Computed values

Q: What does r²SCAN+U give for triclinic MnVF6 [P-1, #2]?
A: The average volume per atom is 13 Å³/atom.

Q: What does DFT (r2SCAN) give for hexagonal La4In5 [P63/mcm, #193]?
A: The average volume per atom is 31 Å³/atom.

Q: What does DFT (r2SCAN) give for orthorhombic Y7Ir2Te2 [Imm2, #44]?
A: The average volume per atom is 27 Å³/atom.

Task: estimate the r²SCAN+U result for monoclinic Cs2CdFe3F12 [C2/m, #12].
Answer: average volume per atom 17 Å³/atom

Q: What does r²SCAN+rVV10 give for tetragonal GaTh5Se4 [I4/m, #87]?
A: The average volume per atom is 27 Å³/atom.

Task: estimate the r²SCAN+rVV10 result for monoclinic C10H20Br2GeS4 [P2/c, #13].
Answer: average volume per atom 11 Å³/atom

Task: estimate the DFT (r2SCAN) result for tetragonal Sc2Mg2AuCd3 [P-4m2, #115].
Answer: average volume per atom 20 Å³/atom

Task: estimate the DFT (r2SCAN) result for monoclinic NaCa2AtO6 [P21/c, #14].
Answer: average volume per atom 14 Å³/atom

Task: estimate the DFT (r2SCAN) result for monoclinic NbV2Se4 [C2/m, #12].
Answer: average volume per atom 20 Å³/atom

Q: What does DFT (r2SCAN) give for orthorhombic MgZr6Zn5 [Immm, #71]?
A: The average volume per atom is 19 Å³/atom.

Q: What does r²SCAN+rVV10 give for tetragonal ordered Hf0.5Zr0.5Bi2 [I422, #97]?
A: The average volume per atom is 26 Å³/atom.

Task: estimate the r²SCAN+rVV10 result for monoclinic TlScCl4 [P2/c, #13].
Answer: average volume per atom 29 Å³/atom

Task: estimate the DFT (r2SCAN) result for tetragonal Sc3TiCo4 [P4/mmm, #123].
Answer: average volume per atom 15 Å³/atom

Task: estimate the r²SCAN+rVV10 result for Cs2SbCl4F2 [P-1].
Answer: average volume per atom 28 Å³/atom

Measurements on Na3Y(BO3)2 (P21/c) find a volume of 12.17 Å³/atom (diffraction).
Task: estimate the DFT (r2SCAN) result for monoclinic Na3Y(BO3)2 [P21/c, #14].
Answer: average volume per atom 12 Å³/atom

Task: estimate the DFT (r2SCAN) result for rhombohedral Fr2AmTe3O12 [R-3m, #166].
Answer: average volume per atom 16 Å³/atom

Task: estimate the DFT (r2SCAN) result for In3Sn [Immm].
Answer: average volume per atom 27 Å³/atom

Q: What does r²SCAN+rVV10 give for SrCdBiI [R-3m]?
A: The average volume per atom is 37 Å³/atom.

Task: estimate the DFT (r2SCAN) result for monoclinic SrIrF6 [C2/m, #12].
Answer: average volume per atom 13 Å³/atom

Q: What does r²SCAN+rVV10 give for La5SbSe4 [Immm]?
A: The average volume per atom is 29 Å³/atom.

Q: What does DFT (r2SCAN) give for monoclinic Pr2MgPdO6 [P21/c, #14]?
A: The average volume per atom is 12 Å³/atom.

Q: What does DFT (r2SCAN) give for Y5Zn4Ga [P4/mmm]?
A: The average volume per atom is 23 Å³/atom.

Q: What does DFT (r2SCAN) give for orthorhombic NiScPa2S5 [Cmc21, #36]?
A: The average volume per atom is 19 Å³/atom.

Task: estimate the r²SCAN+rVV10 result for Hg3GeTe2F6 [C2/m].
Answer: average volume per atom 19 Å³/atom